DFT results

GaCl₂Br [C2/m, no. 12], 6 GPa by rVV10 -> cell volume per atom 23.8 Å³ per atom
VCu [P2₁/m, no. 11] by PBEsol -> cell volume per atom 12.1 Å³ per atom
Sr₂MgAlIn₂ [Cm, no. 8] by r2SCAN -> lowest Γ-point phonon frequency excluding acoustic modes (imaginary reported as negative) 64.80 1/cm
NS2O [P-1], at 6 GPa by rVV10 -> cell volume per atom 14.7 Å³ per atom
MgAl₂TiO₆ [R3, no. 146], uniaxially strained by -3.6% along [0001], zero transverse strain by DD-RSH-CAM -> calculated E_gap 7.14 eV
Y₂ZrN₃ [P3̄m1, no. 164] by r2SCAN (remark: without LO-TO splitting) -> highest-frequency Γ mode without LO–TO splitting 506 1/cm
RbNa2F3 [Immm] by AFQMC -> cohesion energy 3.834 eV atom⁻¹
Sr₃CaZn₂ [P4/mmm, no. 123] by r2SCAN -> average DOS within approximately ±0.2 eV of the Fermi level 0.827 states/eV per atom, directionally averaged bare plasma frequency 3.416 eV, intraband plasma frequency ωp (E ∥ ab) 3.649 eV, unscreened plasma frequency along c 2.894 eV, ρ × λ (directional average) 19.67 10⁻¹⁶ Ω m², in-plane ρλ product 17.33 10⁻¹⁶ Ω m²
SrThI6 [R-3] by PBEsol (remark: without LO-TO splitting) -> highest-frequency Γ mode without LO–TO splitting 140 1/cm
Pb2Sn2TeSSe2 [Pm] by r2SCAN (remark: doubtful: the gap is so narrow that the bands may be inverted) -> hole effective mass mh* harmonically averaged over directions 0.145 m_e
SiF₄ [I4̄3m, no. 217], 4 GPa by LDA (remark: without LO-TO splitting) -> highest-frequency Γ mode without LO–TO splitting 943 1/cm
Nb₂HfC₃ [Immm, no. 71] by PBEsol -> intrinsic resistivity at 300 K 18.9 uOhm cm
SrPd₂SiAs [I4mm, no. 107] by LDA -> heat of formation -0.85 eV atom⁻¹
Ga₇N₂P₅ [R3m, no. 160] by HSE06 (remark: doubtful: it includes the strain energy of another functional's geometry) -> heat of formation -0.31 eV atom⁻¹
Ge₅Si₃ [R3m, no. 160] by Tersoff (force field) -> lowest Γ-point phonon frequency excluding acoustic modes (imaginary reported as negative) 79.32 1/cm
ScCdGaAl [Pmmm, no. 47], with the lattice vectors of ScZnGaAl by HSE06 -> average DOS within approximately ±0.2 eV of the Fermi level 0.237 states/eV per atom, ⟨vF⟩ 9.531 10⁵ m/s
sinoite (Si₂N₂O), -0.8% isotropic strain within the (100) plane by GW (G₀W₀@PBEsol) -> calculated smallest direct gap 7.230 eV
La2Sc3In2N7 [R3m], on the lattice of Y2Sc3In2N7 by HSE06 -> calculated E_gap 1.21 eV
SrCaAu₂Zn [Imm2, no. 44], ε_[001] = -1%, uniaxial by PBEsol -> lowest Γ-point phonon frequency excluding acoustic modes (imaginary reported as negative) 56.76 1/cm
FeSi-type PdAl by PBEsol -> average DOS within approximately ±0.2 eV of the Fermi level 0.266 states/eV per atom
LiBeP [P6₃/mmc, no. 194] by HSE06 -> cell volume per atom 11.4 Å³ per atom; vs expt.: LiBeP (P4/nmm): volume = 13.15 Å³/atom (diffraction)
Pd₅SnSe₂ [I4/mmm, no. 139] by r2SCAN+D3(BJ)-ATM -> average DOS within approximately ±0.2 eV of the Fermi level 0.425 states/eV per atom
CaPb2SnTe4 [P4/mmm], -1.2% biaxial strain in the (001) plane by LDA -> E_strain 4.079 meV atom⁻¹, mean in-plane stress σ∥ (positive = tensile) -1.795 GPa
CdBe₂S₂Se [Imm2, no. 44], uniaxially strained by +1.6% along [100], zero transverse strain by PBEsol -> lowest Γ-point phonon frequency excluding acoustic modes (imaginary reported as negative) 84.12 1/cm, mean electronic dielectric constant ε∞ 6.191, long-wavelength refractive index n∞ averaged over polarisation directions 2.488